First-principles data

Formula & Space group & System & Method & Remark & Result & experiment \\
\hline
tetragonal TmAgSe2 & P-421m & - & r2SCAN & 4f moments left out & magnetic moment 0.00 μB/atom & - \\
orthorhombic CsKCuPO4 & P212121 & - & r2SCAN & - & calculated band gap 2.93 eV & - \\
K2Os2O9 & P-1 & - & HSE06 & - & calculated least direct gap 2.70 eV & - \\
InGaTe2 & R3m & (11-20) surface & r2SCAN & - & surface energy 0.49 J/m2 & - \\
HfTe4 & Cccm & - & r2SCAN+rVV10 & - & density 6.68 g/cm³; energy above competing phases 104 meV/atom; cohesive energy 3.83 eV/atom & - \\
monoclinic Li2Al2W3TeO16 & P2 & - & r2SCAN & - & electronic permittivity by r2SCAN 4.33 & - \\
L12 NiPt3 & Pm-3m & - & r2SCAN & - & largest atomic moment 1.08 μB; magnetisation 0.00 T; size of the spin polarisation at Fermi level 0.00 %; lead of parallel spins over the best other order -24 meV per magnetic atom & - \\
monoclinic Mg17Zn5Ga2Se24 & Pm & - & r2SCAN & - & shear modulus 19 GPa; Young's modulus 50 GPa & - \\
triclinic CaMg2Mn2(CN2)5 & P-1 & - & r2SCAN+rVV10 & - & formation energy -0.66 eV/atom & - \\
orthorhombic RbNb5O13 & Pbcm & - & r2SCAN & - & volume 13.8 Å³/atom & - \\
Mo24Se31 & R3 & - & r2SCAN & - & density 6.33 g/cm³; energy above competing phases 66 meV/atom; cohesive energy 4.45 eV/atom; states at Fermi level 0.53 per eV per atom & - \\
rhombohedral Lu8Zr7N6 & R3m & - & r2SCAN & the magnetic order is undecided & largest atomic moment 0.20 μB; magnetisation 0.02 T; size of the spin polarisation at Fermi level 15 %; lead of parallel spins over the best other order 1 meV per magnetic atom & - \\
Ta3Ge & P42/n & - & r2SCAN & - & mean energy of a set of vacancies 2.45 eV & - \\
orthorhombic Pt2BrCl3 & Cmc21 & - & HSE06 & - & formation energy -0.52 eV/atom & - \\
tetragonal Ba2Sr2O(O2)3 & P4/mmm & - & HSE06 & - & calculated band gap 3.42 eV & - \\
Ti5Al7 & C2/m & (001) surface & the study of adsorption in HSE06 (starting from r2SCAN's structures) & - & adsorption energy of H by HSE06 -0.51 eV; adsorption energy of N by HSE06 -1.41 eV; adsorption energy of H less that of N by HSE06 0.91 eV & - \\
trigonal YGe4 & P-3m1 & - & r2SCAN & - & calculated band gap 0.00 eV & - \\
Ge-III & - & - & HSE06 & - & calculated least direct gap 0.97 eV; calculated band gap with spin-orbit coupling 0.93 eV; density 5.81 g/cm³; energy above competing phases 167 meV/atom & density 5880 kg/m³ (γ, tP12, metastable, decompressed from high pressure) \\
B-V2O5 & C2/c & - & r2SCANh & - & calculated least direct gap 2.65 eV; density 4.27 g/cm³; energy above competing phases 59 meV/atom & V2O5 (Pmmn): smallest direct gap 2.3 eV (powder, diffuse reflectance); V2O5 (rhombic, Pmmn): density 3.357 g/cm³ (291 K) \\
rhombohedral Sr3Lu4O9 & R3 & - & r2SCAN & - & volume 15.3 Å³/atom & - \\
monoclinic PbLaBi4OSe8 & Cm & (001) slab & r2SCAN & on the first side of (001), O next to La, H to La and O & barrier to splitting adsorbed H2O in r2SCAN 0.35 eV; transition-state energy for splitting H2O in r2SCAN -0.44 eV & - \\
CsCl-type LuPd & Pm-3m & - & r2SCAN+rVV10 & - & density 11.90 g/cm³; energy above competing phases -52 meV/atom; cohesive energy 5.46 eV/atom; states at Fermi level 0.51 per eV per atom & - \\
VFePt2 & Pmmn & - & r2SCAN & - & magnetic moment 0.40 μB/atom & - \\
MnPdTe & F-43m & - & r2SCAN & - & volume 20.9 Å³/atom & - \\
monoclinic Cd(NH3)F2·H2O & Cm & - & r2SCAN+D4 & - & volume 8.6 Å³/atom & - \\
monoclinic LiMg7GeV15O32 & Cm & - & r2SCAN+U & - & shear modulus 72 GPa; Young's modulus 188 GPa & - \\
MgSi2B12 & Cm & - & r2SCAN & - & shear modulus 143 GPa; Young's modulus 334 GPa & - \\
monoclinic Co3SbTe3Se2 & P21 & (100) slab, slab: large & RPBE & - & adsorption energy of COOH by RPBE -0.12 eV; adsorption energy of HCOO by RPBE -0.29 eV; adsorption energy of COOH less that of HCOO by RPBE 0.18 eV & - \\
monoclinic MgGaGeN3 & Cm & - & HSE06 & - & calculated least direct gap 3.23 eV; calculated band gap with spin-orbit coupling 3.23 eV & - \\
La4Gd12Al16O47 & Pm & - & r2SCAN & the magnetic order is undecided & largest atomic moment 6.90 μB; magnetisation 0.39 T; lead of parallel spins over the best other order -1 meV per magnetic atom & - \\
CsInBi & P4/nmm & - & r2SCAN+rVV10 & - & density 6.04 g/cm³; energy above competing phases 23 meV/atom; cohesive energy 2.42 eV/atom; states at Fermi level 0.34 per eV per atom & - \\
hexagonal K2Nb3Se6 & P63/mcm & - & r2SCAN & - & shear modulus 29 GPa; Young's modulus 74 GPa & - \\